Compound  Symmetry  Case  experimental value  Theory  Remark  Result
Si4 Ta1 W1(010)  Cmmm  4.0 Å film  -  PBEsol  -  N(E) within ~0.2 eV of EF 1.083 states/eV per atom
Mo1 S1 Se1  C2/m  isolated sheet, 2 layers  -  HSE06@PBE  -  calculated lowest direct band-gap energy E_dir 1.951 eV
C2 Ta1 Ti1(110)  P4/mmm  8.8 Å film  -  PBE  -  N(E) within ~0.2 eV of EF 0.228 states/eV per atom
C6 Nb3 Si2 Zr1  P3m1  -  -  PET-OMat-S (machine-learned potential)  -  E_f 0.0 eV per atom
Ni2 Pt1  -  (110) slab, about 8 Å thick ({100} on the underlying cubic axes)  -  LDA  -  magnetic moment per atom 0.5 μB/atom
Ge1 Ni1 Pt1 Si1  Pm  -  -  r²SCAN+rVV10  doubtful: it includes the strain energy of another functional's geometry  E_f -0.5 eV per atom
HfZrSe4  I-4m2  -  -  PBEsol  -  volume 25 A^3/atom
B2 ScAg  -  -  formation enthalpy = -52.5 kJ/mol  PW91  -  E_f -0.3 eV per atom
löllingite (iron diarsenide)  -  (010) face, 8.8 Å film  -  rSCAN  doubtful  work function φ 5.2 eV
PdNi5  P2/m  (001) surface, 18.3 Å film  -  MACE-MPA-0 (machine-learned potential)  -  surface energy 2.4 J m-2
M'-type yttrium tantalate(010)  -  16.3 Å film  -  AM05  -  VBM depth below vacuum 7.4 eV
Ti3CN2  P-3m1  neutral C vacancy, 48-atom cell, from the pure elements  -  PBEsol  -  formation energy E_f 1.0 eV
3R-CuRhO₂  -  Mn dopant on a Rh site (MnRh), 1 in 7  -  LDA+U  doubtful  net magnetic moment of the simulation cell (spin only) 4 μ_B
InTe  I4/mcm  (101) surface, 8.1 Å film  -  PBEsol  -  VBM depth below vacuum 4.3 eV
ZnN2H4Se  P21  Cu substituting for Zn, 1 in 4  -  PBEsol  -  lattice constant a 3.744 Å; unit-cell edge length b 6.396 Å; c 7.321 Å; mean dopant–nearest-neighbour distance 2.046 Å; ΔV/V (per-atom volumes) -1.494 %
Al6 Ga1 Sb7  I4̄m2  neutral Al self-interstitial (Alᵢ), 28-atom cell, from the pure elements  -  PW91  doubtful: it includes the strain energy of another functional's geometry  formation energy E_f 2.3 eV